DFT results

tetragonal intermetallic Ta₂Ru₄CoNi (space group P4/mmm) by r²SCAN → formation enthalpy -0.2 eV atom⁻¹
trigonal thallium platinum bismuth oxide (TlPtBiO₆) (space group P312) by PET-MAD-S 1.6 (machine-learned potential) → volume per atom 13 Å3/atom
hexagonal intermetallic AuNiSn (space group P6̄2m), (112̄0)-plane biaxial strain: +0.8% by PBEsol → volume per atom 17 Å3/atom
trigonal lead ruthenium sulfide (PbRu₂S₆) (space group P3̄1m) by SevenNet-l3i5 (machine-learned potential) → formation enthalpy -0.3 eV atom⁻¹
monoclinic strontium ruthenium iron oxide (Sr₂RuFeO₆) (space group C2/m), uniaxial strain ∥ [100]: +0.5% by r²SCAN → largest on-site spin moment 3.994 μ_B, strain energy 0.217 meV/atom, uniaxial stress (+ tensile, − compressive) 1.182 GPa
Y6WO12 (space group R-3), +2% uniaxial strain along [0001], other dimensions held by PBEsol → harmonic average of the effective mass of holes over crystal directions 2.163 m0, strain energy 3.897 meV/atom, uniaxial stress (+ tensile, − compressive) 4.900 GPa
C2N2 (space group Pbca), at 2 GPa by LDA → harmonic average of the effective mass of holes over crystal directions 2.748 m0
C6H11NO2 (space group Pna21), at 4 GPa by rVV10 (remark: doubtful) → harmonic average of the effective mass of holes over crystal directions 1.853 m0
hexagonal HfNbCS (space group P6₃mc) by r²SCAN → density of states within about 0.4 eV of the Fermi energy 0.336 states/eV per atom, relative energy E_rel (reference: P6̄m2 ordering) 0.342 meV/atom
trigonal SnZr₂Te₃Se₃ (space group P3m1) by r²SCAN+D3(BJ) → density of states within about 0.2 eV of the Fermi energy 0.188 states/eV per atom
NbRu5CoAl5 (space group I-4m2), at 6 GPa by HSE06 → calculated band gap 0.0 eV
monoclinic C₄H₈N₂O₃ (space group P2₁), at a pressure of 2 GPa by r²SCAN+D3(BJ) → calculated band gap 4.7 eV [experiment: C4H8N2O3 (P21) at ambient pressure: optical gap 4.95 eV (powder, 300 K, optical absorption onset)]
tetragonal intermetallic FeSn₅ (space group I4/mcm) by PET-OMat-S (machine-learned potential) → min. optical phonon freq. at Γ (imag. as negative) 16.29 cm⁻¹
trigonal Sc₂H₂IBr₃ (space group P3m1) by r²SCAN+D3(BJ) → volume per atom 20 Å3/atom
HfZr3S6Se2 (space group R-3m), on the lattice of TiZr3S6Se2 by HSE06 → calculated band gap 0.7 eV
RhSi4O10 (space group P4/ncc) by BEEF-vdW → net magnetization 0.2 Bohr magnetons per atom
tetragonal Al₂GeTe (space group I4̄2d), at a pressure of 4 GPa by GW (G0W0@PBEsol) → calculated minimum direct band gap 1.489 eV
trigonal strontium lead tin oxide (Sr₃PbSn₂O₉) (space group P3̄m1), in the unit cell of Ba₃PbSn₂O₉ by optPBE-vdW → density of states within about 0.4 eV of the Fermi energy 0.257 states/eV per atom
C14H10N4O4 (space group P-1), -1.6% uniaxial strain along [100] by HSE06+D3(BJ) → calculated band gap 4.2 eV
monoclinic ZnSiPAs (space group Cc) by PBEsol+D3(BJ) → harmonic average of the effective mass of holes over crystal directions 0.215 m0
orthorhombic intermetallic RhPd₃ (space group Pmmn), in the unit cell of RhNi₃ by MACE-MPA-0 (machine-learned potential) → Hill-averaged shear modulus GH 173.1 GPa, Young's modulus E in the Hill approximation 473.1 GPa, Poisson's ratio νH in the Hill approximation 0.367, longitudinal wave velocity of the polycrystalline aggregate 7.459 km/s, polycrystalline shear wave velocity 3.422 km/s, Debye temperature from elastic constants 503.5 K
rhombohedral tantalum vanadium molybdenum oxide (TaV₂MoO₆) (space group R3) by PET-OMat-S (machine-learned potential) (remark: doubtful: it relaxed to a cell whose proportions differ from the given one's by over 8%) → Hill-averaged shear modulus GH 66.93 GPa, Young's modulus E in the Hill approximation 174.4 GPa, elastic stiffness constant C11 241.5 GPa, elastic stiffness constant C12 116.7 GPa, elastic stiffness constant C13 106.9 GPa, elastic stiffness constant C33 192.9 GPa
monoclinic HfSi₆CGe₆ (space group Cm) by r²SCAN → volume per atom 19 Å3/atom
TaWMo2Se8 (space group P-6m2) by r²SCAN+rVV10 → formation enthalpy -0.7 eV atom⁻¹